{"compound": "MgCdZn₂S₄", "space_group": "No. 156", "method": "AM05", "remark": "doubtful: it includes the strain energy of another functional's geometry", "formation energy [eV/atom]": -0.83}
{"compound": "ordered Ge₀.₈Si₀.₂", "space_group": "No. 74", "system": "under biaxial strain of +3% in the (001) plane", "method": "PET-OMat-S (machine-learned potential)", "energy relative to the unstrained cell [meV/atom]": 13.96, "mean in-plane stress, positive in tension [GPa]": 3.081}
{"compound": "Ti₃Te₄", "space_group": "No. 12", "system": "under biaxial strain of -1% in the (001) plane", "method": "DFT (PBE)", "theoretical band gap [eV]": 0.00}
{"compound": "HfTiV₂O₈", "space_group": "No. 3", "method": "HSE03", "net magnetic moment [μB/atom]": 0.17}
{"compound": "SnCO₄", "space_group": "No. 150", "method": "r2SCAN meta-GGA", "hole mass (harmonic mean over directions) [m_e]": 0.686}
{"compound": "B1 YN", "method": "PET-OMat-S (machine-learned potential)", "volume [Å³/atom]": 14.7, "observed": "volume 14.50 Å³/atom (diffraction)"}
{"compound": "Gd₃B₂O₆F₃", "space_group": "No. 15", "method": "PBE+U", "formation energy [eV/atom]": -3.73}
{"compound": "rock salt PbSe", "space_group": "No. 225", "method": "DFT (PBEsol)", "theoretical smallest direct gap [eV]": 0.351, "observed": "smallest direct gap 0.29 eV (rocksalt, 300 K)"}
{"compound": "BaSrRu₂O₆", "space_group": "No. 44", "method": "DFT (PBE)", "lattice constant a [Å]": 5.663, "lattice constant b [Å]": 7.997, "lattice constant c [Å]": 5.704, "density [g/cm³]": 6.726, "mean distance to the nearest neighbour [Å]": 2.132, "shortest distance from Ru to its first shell of neighbours [Å]": 2.010}
{"compound": "VWMoSi6", "space_group": "Fmm2", "system": "+6.75% shear strain between [100] and [010]", "method": "DFT (PBE)", "mean distance to the nearest neighbour [Å]": 2.536, "shortest distance from Mo to its first shell of neighbours [Å]": 2.539, "longest distance from Mo to its first shell of neighbours [Å]": 2.675}
{"compound": "La2Mn2I", "space_group": "P-6m2", "method": "PET-OMat-S (machine-learned potential)", "shear modulus (Hill average) [GPa]": 23.42, "Young's modulus (Hill average) [GPa]": 58.67, "elastic constant C11 [GPa]": 68.13, "elastic constant C12 [GPa]": 24.78, "elastic constant C13 [GPa]": 22.21, "elastic constant C33 [GPa]": 81.60}
{"compound": "Ba₂PbHfO₆", "space_group": "No. 123", "method": "WC", "theoretical smallest direct gap [eV]": 1.356}
{"compound": "Sc₂Se₂Te", "system": "isolated sheet", "method": "CHGNet 0.3.0 (machine-learned potential)", "lowest optical phonon at the zone centre (negative if imaginary) [cm⁻¹]": 47.47}
{"compound": "LiNbO3-type ZnTiO₃", "method": "DFT (PBEsol)", "theoretical smallest direct gap [eV]": 2.869, "observed": "ZnTiO3 (R-3): band gap 3.06 eV"}
{"compound": "cubic perovskite SrZrO₃", "method": "HSE06@PBE", "theoretical smallest direct gap [eV]": 5.588}
{"compound": "SnPb₂Si₃Ge₆", "space_group": "No. 157", "system": "under biaxial strain of -2.4% in the (0001) plane", "method": "DFT-LDA", "remark": "without LO-TO splitting", "highest zone-center phonon frequency [cm-1]": 372}